Calculated properties

1. MgTiO3 [C2/m]: DFT-r2SCAN calculated minimum direct band gap 4.378 eV [lab value: MgTiO3 (geikielite, R-3): band gap 3.7 eV]
2. Al5P3Sb2 [R3m]: DFT-PBEsol (remark: doubtful: the gap is so narrow that the bands may be crossed or inverted) calculated minimum direct band gap 0.447 eV
3. Cu2SiO3 [No. 36], +0.8% (100) biaxial strain: PBEsol+D3 calculated minimum direct band gap 1.142 eV
4. In2Ga3P3S3 [No. 25]: DD-r²SCANH calculated minimum direct band gap 2.431 eV
5. Na4LiI5 [Immm]: evGW0@r²SCAN calculated minimum direct band gap 6.158 eV
6. BeZn4S5 [No. 119], +2.4% (001) biaxial strain: DFT-HSE06 calculated minimum direct band gap 3.625 eV, strain-induced change in total energy 6.727 meV/atom, direction-averaged in-plane stress σip (positive for tension) 2.342 GPa
7. Ca2In3GaTe8 [No. 6], +3.6% equibiaxial strain in (010), other strain components zero: GW (G₀W₀@r²SCAN) calculated minimum direct band gap 1.991 eV
8. Mg2HfZrN4 [No. 10], +2.4% (010) biaxial strain: DFT-HSE06 calculated minimum direct band gap 2.029 eV
9. ZrOTe [No. 129]: TASK calculated minimum direct band gap 1.579 eV
10. MgGa2Se4 [No. 111]: DFT-PBEsol calculated minimum direct band gap 1.255 eV [lab value: MgGa2Se4 (defect chalcopyrite-like, tetragonal, I-4): band gap 2.96 eV (powder, 300 K, UV-Vis-NIR diffuse reflectance)]
11. Mg2PN3 [No. 36], uniaxial strain ∥ [001]: +1%: DFT-HSE06 calculated minimum direct band gap 5.837 eV
12. SnTe [No. 62]: HISS+SOC calculated minimum direct band gap 0.964 eV [lab value: SnTe (rock-salt, Fm-3m): band gap 0.3 eV (0 K, direct)]
13. MgInAlO4 [No. 160], uniaxial strain ∥ [0001]: +1%: DFT (LDA) calculated minimum direct band gap 2.768 eV
14. half-Heusler TiCoSb [No. 216], uniaxial strain ∥ [110]: -3%: sX-LDA calculated minimum direct band gap 1.774 eV
15. Sr4OSe3 [No. 166]: MN15 calculated minimum direct band gap 4.568 eV
16. Ba4Bi2O [No. 107]: DFT-HSE06 calculated minimum direct band gap 1.123 eV
17. NaBZrO4 [No. 82]: EV93 calculated minimum direct band gap 5.045 eV
18. CsLuSTe [R3m]: r²SCANh calculated minimum direct band gap 2.578 eV
19. SnPbS2 [Pm]: rVV10 (remark: doubtful: the cells may differ in a second way, such as a distortion that only some of them made, so their differences needn't come from the stated change) calculated minimum direct band gap 0.952 eV
20. Ag2TeF6 [No. 148]: TM calculated minimum direct band gap 2.862 eV
21. Ge-III, +1.5% (001) biaxial strain: LAK calculated minimum direct band gap 0.603 eV
22. CdBiO2I [No. 107]: DD-r²SCANH calculated minimum direct band gap 3.241 eV [lab value: CdBiO2I (alloy, I4/mmm): band gap 2.52 eV (nanostructure, optical absorption edge)]
23. ZnO, uniaxial strain ∥ [1-100]: +0.5%: optB88-vdW calculated minimum direct band gap 0.953 eV [lab value: unstrained ZnO (P63mc): band gap 3.35 eV (300 K)]
24. MgLu2HfO6 [No. 148]: DFT-HSE06 calculated minimum direct band gap 6.038 eV, hole effective mass (harmonic mean over directions) 3.196 m₀